DFT results

At the r2SCAN meta-GGA level, manganese on the chromium site in a sheet of CrPS<sub>3</sub>Te (1 out of 6) (remark: doubtful: the moment doesn't fit the electron count, so bands are partly filled on this k-mesh) shows a total spin moment m<sub>s</sub> of the cell of 18.5 Bohr magnetons and a largest atomic spin magnetic moment of 3.463 Bohr magnetons.
At the HISS+SOC level, post-perovskite magnesium metagermanate(110) surface (t<sub>film</sub> = 10.8 Å) shows an ionization potential (IP) of 7.95 eV.
At the GGA-PBEsol level, tetragonal Pt<sub>4</sub>Sc<sub>5</sub>Mg(101) surface (P4/mmm, #123) (t<sub>film</sub> = 9.8 Å) shows a work function Φ of 3.95 eV.
At the GGA-PBEsol level, a (100) film of FeCo2Pt (about 7 Å thick, with Cu for the outermost Fe) shows a mean NN distance of 2.473 Å, an out-of-plane distance between the outermost atoms of 5.469 Å and a shortest interatomic distance between a substituted site and the remainder of the film of 2.529 Å.
Measurements on Sn4Pt (Ccce) find a band gap of 0 eV (orthorhombic Sn4Pt type, metallic, no gap). At the BLYP level, orthorhombic Sn<sub>4</sub>Pt (Ccce, #68) shows a calculated energy gap of 0.00 eV.
According to r2SCAN+SOC, the (010) facet of monoclinic tungsten diarsenide (WAs<sub>2</sub>) (C2/m, #12) (t<sub>film</sub> = 9.9 Å) has a work function Φ of 4.86 eV.
According to r2SCAN+rVV10, aluminum on the germanium site in trigonal GeSb<sub>4</sub>Se<sub>4</sub> (P-3m1, #164) (with 25% aluminum) (remark: doubtful: the k-mesh, or the interpolation on it, may be too coarse) has a lattice parameter a of 4.079 Å, a c-axis length of 16.82 Å, an average of the 6 shortest interatomic distances from the doping site of 2.675 Å and a ΔV/V (per-atom volumes) of -0.697 %.
According to PET-OMAD-S (machine-learned potential), neutral antisite calcium on the zinc sublattice (5-fold site) in tetragonal SnZn<sub>3</sub>Au<sub>4</sub>Ca<sub>2</sub> (P-4m2, #115) (30 atoms per supercell, pure elements as reference) has a formation energy of 0.52 eV.
According to r2SCAN+SOC, lithium on the zinc site in orthorhombic SnZnMg (Cmc2<sub>1</sub>, #36) (1 out of 8) (remark: doubtful: it includes the strain energy of another functional's geometry) has a ΔE<sub>sub</sub> of -0.56 eV.
At the HSE12 level, tungsten on the molybdenum site (next to 4 S and 2 Se) in orthorhombic ReMo<sub>3</sub>S<sub>4</sub>Se<sub>4</sub> (Imm2, #44) (1 out of 6) (remark: doubtful: the average over energy may be far from the value at the Fermi level itself, and can even change the other way) shows an electronic DOS in a window of about ±0.4 eV centered on the Fermi energy of 0.162 states/eV per atom.
According to GGA-PBEsol, monoclinic CuRh<sub>5</sub>(110) surface (C2/m, #12) (t<sub>film</sub> = 10.2 Å) has a work function Φ of 4.76 eV.
According to Hartree-Fock, the point defect Fe_{Mn} in HgMnCd₂Te₄ (Pmm2, orthorhombic) (substituted fraction x = 1/4) has a total spin moment m<sub>s</sub> of the cell of 1 Bohr magnetons and a largest atomic spin magnetic moment of 4.847 Bohr magnetons.
At the r2SCAN meta-GGA level, silver on the zinc site (site 1 of 3) in monoclinic AlZn<sub>3</sub>Ca<sub>2</sub> (Cm, #8) (with 16.7% silver) shows an electronic DOS in a window of about ±0.4 eV centered on the Fermi energy of 0.449 states/eV per atom.
At the r2SCAN meta-GGA level, a neutral scandium vacancy in AlB2-type Zn<sub>2</sub>Sc (36 atoms/cell) shows an electronic DOS in a window of about ±0.4 eV centered on the Fermi energy of 0.596 states/eV per atom.
At the HSEsol level, tetragonal AgAu<sub>2</sub>Mn(100) surface (I-4m2, #119) (t<sub>film</sub> = 6.0 Å) (remark: doubtful) shows a spin polarisation of the electronic states near the Fermi level of -13.27 %.
At the BEEF-vdW level, orthorhombic Pd<sub>2</sub>PtFe<sub>3</sub>(110) surface (Pmmm, #47) (t<sub>film</sub> = 6.5 Å) shows a net spin moment of 1.69 μB/atom.
According to r2SCAN meta-GGA, a film with its surfaces parallel to the (001) planes of AgMgBa (~9 Å thick, indexed on the ordered crystal's axes, outermost Ba replaced by Sr) has a work function Φ of 2.52 eV.
At the rSCAN level, BaCaScTaO6 (F-43m) (remark: doubtful: the cell and its end members may not have kept one structure) shows an enthalpy of mixing ΔH<sub>mix</sub> from the Fm-3m end members Ba<sub>2</sub>ScTaO<sub>6</sub> and Ca<sub>2</sub>ScTaO<sub>6</sub> of 12.88 meV atom⁻¹.
According to HSE06 hybrid DFT, orthorhombic Rh<sub>3</sub>ScY<sub>2</sub>(010) surface (Cmmm, #65) (t<sub>film</sub> = 14.1 Å) has a work function Φ of 3.37 eV.
At the HISS level, tetragonal SnHf<sub>8</sub>(100) surface (I4/mmm, #139) (t<sub>film</sub> = 9.5 Å) (remark: doubtful: it includes the strain energy of another functional's geometry) shows a surface formation energy of 2.26 J/m2.
At the r2SCAN meta-GGA level, monoclinic Nb<sub>2</sub>Ta<sub>2</sub>N<sub>5</sub> (Cm, #8) shows a mean atomic volume of 11.3 Å³ per atom.
At the PBEsol+DMFT level, rhombohedral Fe<sub>3</sub>Mn<sub>2</sub>Ge<sub>3</sub> (R-3m, #166) shows a maximum dynamically screened moment of a d shell in the paramagnetic state of 2.748 Bohr magnetons and a maximum equal-time d-shell moment of 3.070 Bohr magnetons.
At the MS-PBEl level, monoclinic LuYH<sub>2</sub>O<sub>2</sub>S<sub>2</sub> (Pm, #6) shows a mean atomic volume of 15.4 Å³ per atom.
At the HSE06 hybrid DFT level, a neutral palladium vacancy in rhombohedral CuPdPt<sub>2</sub>Sc<sub>4</sub> (R-3m, #166) (32 atoms/cell) shows an electronic DOS in a window of about ±0.4 eV centered on the Fermi energy of 0.513 states/eV per atom.